Simulation summary

Calculations on ReB2-type RuB$_2$ ([0001] axis strained uniaxially by +2%) with HSE06 hybrid DFT yield an atomic volume of 9 Å³ per atom. Experiment gives unstrained RuB2 (Pmmn) a volume of 8.97 Å³/atom (diffraction).
With SevenNet-0 (machine-learned potential), we obtain for ZrBiCuS$_4$ in #74 (pressurized to 1 GPa) a lowest zone-center optical phonon frequency (negative if imaginary) of 32.46 cm-1.
Calculations on AgPtZn$_2$ in #47 with r2SCAN meta-GGA yield a DOS near E$_F$ (about ±0.2 eV) of 0.284 states/eV per atom, a ⟨v$_F$⟩ of 10.15 10⁵ m/s, an arithmetic mean of the Voigt and Reuss shear moduli of 40.54 GPa, an E$_{Hill}$ of 110.8 GPa, a polycrystalline Poisson's ratio ν (Hill average) of 0.366 and an isotropic aggregate V$_P$ of 3.983 km/s.
Calculations on SnGe$_2$SiTe$_8$ in #81 with MACE-MPA-0 (machine-learned potential) yield an atomic volume of 36 Å³ per atom.
With HSE06 hybrid DFT, we obtain for AuPtCa$_2$P$_2$ in #187 (+4.5% (001) biaxial strain, out-of-plane dimension fixed) (remark: without LO-TO splitting) a highest phonon wavenumber at q = 0 (without LO–TO splitting) of 268 cm-1.
With r²SCAN+D3(BJ)-ATM, we obtain for ordered Hg$_{0.75}$Zn$_{0.25}$Te in #6 ([100] axis strained uniaxially by -3.6%) a strain energy of 8.675 meV atom⁻¹ and a uniaxial stress (+ tensile, − compressive) of -2.319 GPa.
Calculations on GaInNAs in #160 (-2% equibiaxial strain in (0001)) with DFT (PBEsol) (remark: without LO-TO splitting) yield a highest phonon wavenumber at q = 0 (without LO–TO splitting) of 555 cm-1.
With r²SCAN+D3(BJ), we obtain for GaTeI in #2 an atomic volume of 36 Å³ per atom.
With PBEsol+D3(BJ), we obtain for BaIn4Ge2Si in P4/mmm (on the lattice of BaMg4Ge2Si) a theoretical electronic band gap of 0.0 eV.
Calculations on GaZn$_2$Au$_6$Hf$_3$ in #71 with HSEsol yield a DOS near E$_F$ (about ±0.4 eV) of 0.252 states/eV per atom.
Calculations on 3R-MoSe$_2$ with PET-OMAD-S+D3(BJ) (machine-learned potential) yield a lowest zone-center optical phonon frequency (negative if imaginary) of 169.7 cm-1.
Calculations on Sr2GaNbO6 in Fm-3m with HSE06 hybrid DFT yield a theoretical electronic band gap of 4.9 eV. When Sr2GaNbO6 (I4/m) is measured, the band gap is 3.8 eV (powder, diffuse reflectance).
With MS0, we obtain for SnRh$_2$Cr in #139 an atomic volume of 15 Å³ per atom.
Calculations on MgGa2Te4 in P-42m with M06-SX yield a theoretical smallest direct gap of 1.622 eV.
Calculations on VSi$_2$C$_3$ in #156 with DFT-LDA yield a DOS near E$_F$ (about ±0.2 eV) of 0.500 states/eV per atom and a largest local spin magnetic moment μ$_{spin}$ of 0.000 μB.
With MACE-MPA-0+D3(BJ) (machine-learned potential), we obtain for ordered ZnS$_{0.8}$Te$_{0.2}$ in #160 a lowest zone-center optical phonon frequency (negative if imaginary) of 34.09 cm-1.
Calculations on Ni$_3$CoLa$_4$Ca$_2$ in #8 (-2% equibiaxial strain in (001)) with DFT (PBEsol) yield a DOS near E$_F$ (about ±0.2 eV) of 0.837 states/eV per atom, a strain energy of 5.500 meV atom⁻¹ and an avg. in-plane stress (+ = tension) of -1.787 GPa.
With SCAN, we obtain for YMg$_2$Si$_2$ in #123 a DOS near E$_F$ (about ±0.2 eV) of 0.316 states/eV per atom.
With r2SCAN meta-GGA, we obtain for GaLa$_3$Mg$_2$ in #65 a DOS near E$_F$ (about ±0.2 eV) of 0.965 states/eV per atom, an unscreened plasma energy averaged over polarisation directions of 2.502 eV and a direction-averaged resistivity scaling figure of merit (ρ$_{0λ}$) of 23.44 10⁻¹⁶ Ω m².
With r2SCAN meta-GGA, we obtain for tetragonal ordered Ba$_{0.5}$Ca$_{0.5}$Sr$_{2}$InO in I4/mmm, No. 139 a lowest zone-center optical phonon frequency (negative if imaginary) of 21.85 cm-1.
Calculations on ordered RuAl$_{0.5}$Ga$_{0.5}$ in #123 with DFT-LDA yield a heat of formation of -0.5 eV per atom.
Calculations on Mo$_3$Ru$_3$N$_4$ in #99 (in the Nb$_3$Mo$_3$N$_4$ lattice) with DFT (PBEsol) yield a DOS near E$_F$ (about ±0.2 eV) of 0.925 states/eV per atom, a spin polarization ratio near the Fermi energy of -10.32 % and a largest local spin magnetic moment μ$_{spin}$ of 0.415 μB.
With BEEF-vdW, we obtain for WRuSi2 in P-6m2 a DOS near E$_F$ (about ±0.2 eV) of 0.495 states/eV per atom and a ⟨v$_F$⟩ of 3.786 10⁵ m/s.
Calculations on TaWNb8 in P-1 with DFT (PBEsol) yield a DOS near E$_F$ (about ±0.4 eV) of 1.250 states/eV per atom, an arithmetic mean of the Voigt and Reuss shear moduli of 41.86 GPa, an E$_{Hill}$ of 117.2 GPa, a highest phonon frequency at q = 0 for the cell used in the calculation of 214.5 cm-1, a ΔH$_{mix}$ relative to WNb$_4$ (C2/m) and TaNb$_4$ (C2/m) of -4.854 meV atom⁻¹ and a polycrystalline Poisson's ratio ν (Hill average) of 0.400.